DFT results

| Formula | Symmetry | Case | Functional | Average volume per atom [Å3/atom] | experiment |
|---|---|---|---|---|---|
| SiBr4 | I-42m | under 2 GPa pressure | r²SCAN+rVV10 | 28.4 | SiBr4 (P21/c) at ambient pressure: volume 33.91 Å³/atom (147 K, diffraction) |
| Zn3HgCd3Se7 | R3m | - | LDA | 25.1 | - |